Calculated properties

Within rVV10, CBr3F3Ge (space group C2/m) is found to have a harmonic average of the effective mass of holes over crystal directions of 1.846 m0.
In3Ga2AsSb4 (space group R3m, #160) (-0.5% biaxial strain in the (0001) plane) was studied in WC, where its mean atomic volume equals 31.2 A^3/atom.
Within PBEsol, Ta2Ni2Zn3 (space group C2/m, #12) is found to have a density of electronic states g(E) within roughly 0.2 eV on either side of the Fermi level of 0.591 states/eV per atom.
Fe5Ni3 (space group I4/mmm) was studied in PBEsol, where its mean atomic volume equals 11.1 A^3/atom.
Within BLYP, LaYNi2Ge4 (space group Amm2, #38) (+0.75% biaxial strain in the (001) plane) is found to have a density of electronic states g(E) within roughly 0.2 eV on either side of the Fermi level of 0.456 states/eV per atom.
NaAuTe2 (space group C2/m) (+2% biaxial strain in the (001) plane) was studied in PET-OMat-S (machine-learned potential), where its mean atomic volume equals 33.6 A^3/atom.
Ga2Al4Sb5As (space group Cm, #8) was studied in PBEsol, where its harmonic average of the effective mass of holes over crystal directions equals 0.135 m0.
Within r²SCAN, Lu3InC (space group Pm-3m, #221) (+1.6% biaxial strain in the (110) plane, other dimensions held) is found to have a mean nearest-neighbour distance of 2.600 Å, a minimum distance from Lu to its nearest neighbors of 2.402 Å and a distance from lutetium to the furthest atom in its first coordination sphere of 2.421 Å.
Within PET-MAD-S 1.6 (machine-learned potential), Ag4Ge2S4TeSe (space group Cm) (-2% biaxial strain in the (001) plane) is found to have an elastic strain energy of 4.184 meV per atom and an average in-plane stress (σ_xx + σ_yy)/2 (tensile > 0) of -1.289 GPa.
Within MACE-MPA-0 (machine-learned potential), AlB2-type NbB2 (space group P6/mmm) (+1.2% biaxial strain in the (10-10) plane) is found to have an elastic strain energy of 4.848 meV per atom and an average in-plane stress (σ_xx + σ_yy)/2 (tensile > 0) of 6.698 GPa.
Within r²SCAN, Cu10AlSn (space group P-62m) (remark: doubtful) is found to have a real refractive index (589 nm) of 1.119.
MgZn5Se2Te4 (space group P3m1, #156) was studied in PBEsol, where its G_Hill equals 20.68 GPa, its polycrystalline Young's modulus (Hill) equals 54.65 GPa, its C11 equals 80.62 GPa, its C12 equals 37.52 GPa and its C13 equals 30.41 GPa.
Within r²SCAN+D3(BJ), C12H10Cl2ZnN2O4 (space group P-1, #2) is found to have an average electron effective mass of 2.49 m0.
Within r²SCAN+rVV10, Zn4AtI7 (space group Cm) is found to have a mean Zn-site bond distance (CN = 6) of 2.849 Å.
WAg (space group Pm-3m, #221) (at 6 GPa) was studied in EAM (force field) (remark: without LO-TO splitting), where its highest Γ-point phonon frequency equals 200 cm⁻¹.
AsS (space group C2/c, #15) (at 1.5 GPa) was studied in MACE-MPA-0+D3(BJ) (machine-learned potential), where its mean atomic volume equals 22.9 A^3/atom. Measurements on AsS (C2/c) at ambient pressure find a volume of 25.36 Å³/atom (diffraction).
Cs2K2HgSb2 (space group R-3m) was studied in PBEsol (remark: without LO-TO splitting), where its highest Γ-point phonon frequency equals 190 cm⁻¹.
Within PBEsol, MgHf3N (space group Pm-3m, #221) is found to have a lowest optical-branch frequency at the BZ center (negative for an imaginary mode) of 131.1 cm⁻¹.
Within optB86b-vdW, ZnV2O6 (space group C2, #5) (-2% uniaxial strain along [100]) is found to have a calculated E_g^dir of 2.505 eV. When unstrained ZnV2O6 (C2/m) is measured, the smallest direct gap is 2.6 eV (powder, diffuse reflectance).
Within PBEsol, SrRhO6Br (space group P312, #149) is found to have a mean atomic volume of 13.5 A^3/atom.
Within r²SCAN, InGaSb2 (space group P4/mmm, #123) (+3% uniaxial strain along [110]) (remark: doubtful: the k-mesh, or the interpolation on it, may be too coarse) is found to have a c lattice constant of 5.929 Å, a mean nearest-neighbour distance of 2.939 Å, a minimum distance from Sb to its nearest neighbors of 2.939 Å and an average lateral strain of -0.583 %.
Within HSE06+D3, C22H18B2 (space group P21/c, #14) (remark: doubtful) is found to have an average electron effective mass of 3.62 m0.
PbZn6S7 (space group R3m, #160) was studied in HSE06 (remark: doubtful: it includes the strain energy of another functional's geometry), where its enthalpy of formation equals -0.82 eV/atom.
HfMnAuRh (space group F-43m, #216) was studied in PBEsol, where its net magnetic moment μ equals 1.08 μ_B/atom.
Within PBEsol, Ir2NiCu2Al5 (space group Cm, #8) is found to have a density of electronic states g(E) within roughly 0.2 eV on either side of the Fermi level of 0.399 states/eV per atom.
NiTiO3 (space group R3, #146) was studied in HSE06 (remark: doubtful: it includes the strain energy of another functional's geometry), where its enthalpy of formation equals -2.51 eV/atom. As measured, NiTiO3 (trigonal) has a formation enthalpy of -1202.1 kJ/mol (298 K).
Within r²SCAN+D3(BJ), W3VS6Se2 (space group P3m1, #156) (at 2 GPa) is found to have a ΔV/V_0 of -3.701 %.
Mn2FeAs (space group F-43m) (+1% uniaxial strain along [111], other dimensions held) was studied in PBEsol, where its mean nearest-neighbour distance equals 2.443 Å, its minimum distance from As to its nearest neighbors equals 2.442 Å and its distance from arsenic to the furthest atom in its first coordination sphere equals 2.470 Å.
Within PET-OMAD-S (machine-learned potential), LaPd2Al2 (space group P4/nmm, #129) (+1.5% biaxial strain in the (001) plane) is found to have a mean atomic volume of 19.4 A^3/atom.
Within r²SCAN-L, ZrMo4Se10 (space group P-3m1) (remark: doubtful: it includes the strain energy of another functional's geometry) is found to have an enthalpy of formation of -0.62 eV/atom.
Within r²SCAN, V2CSn (space group Ama2, #40) is found to have a density of 6.004 g/cc, a mean nearest-neighbour distance of 1.990 Å, a cell length a of 3.096 Å, a length of lattice vector b of 8.605 Å, a c lattice constant of 9.659 Å and an average distance from the V site to the atoms in its nearest-neighbour shell of 1.925 Å.
Within HSE06, LiYbSe2 (space group R-3m) is found to have a lowest optical-branch frequency at the BZ center (negative for an imaginary mode) of 122.2 cm⁻¹.